Simulation summary

ZrTiO4 (space group I41/amd) was studied in r²SCAN+U, where its volume equals 12.3 Å³/atom.

Within optB86b-vdW, calcium subnitride (space group R-3m, No. 166) is found to have a volume of 23.2 Å³/atom. As measured, it has a volume of 24.02 Å³/atom (298 K, diffraction).

Within r2SCAN meta-GGA, Ge7Te8 (space group P-3m1) is found to have a volume of 29.9 Å³/atom.

NaNiIO6 (space group P312) was studied in r²SCAN+U, where its volume equals 12.2 Å³/atom.

Fe2Al3Si (space group Fd-3m) was studied in r2SCAN meta-GGA, where its volume equals 12.9 Å³/atom.

Within r2SCAN meta-GGA, C4TaTi2W (space group I-4m2, No. 119) is found to have a volume of 10.4 Å³/atom.

Within r2SCAN meta-GGA, CoPtW (space group Imm2, No. 44) is found to have a volume of 13.8 Å³/atom.

Al2OTi3 (space group P4_132, No. 213) was studied in r2SCAN meta-GGA, where its volume equals 13.6 Å³/atom.

Bi2FeInO6 (space group P2_1/c, No. 14) was studied in r²SCAN+U, where its volume equals 12.9 Å³/atom.

AlNScSi2Zr4 (space group C2/m, No. 12) was studied in DFT (PBEsol), where its volume equals 17.0 Å³/atom.

Within r²SCAN+U, AgCuO2 (space group P2/m, No. 10) is found to have a volume of 12.6 Å³/atom. When AgCuO2 (R-3m) is measured, the volume is 12.39 Å³/atom (diffraction).

In8O11Sc2 (space group I4/m, No. 87) was studied in r2SCAN meta-GGA, where its volume equals 17.7 Å³/atom.

Mg3Ga2Sb2TeSe2 (space group Imm2) was studied in r²SCAN+rVV10, where its volume equals 28.6 Å³/atom.

Within r2SCAN meta-GGA, CuIPdTe2 (space group Pnma, No. 62) is found to have a volume of 26.1 Å³/atom.

Within r2SCAN meta-GGA, C4Ti2VW (space group P2/m, No. 10) is found to have a volume of 9.8 Å³/atom.

Within r2SCAN meta-GGA, B6LiNa5O12 (space group C2, No. 5) is found to have a volume of 10.5 Å³/atom.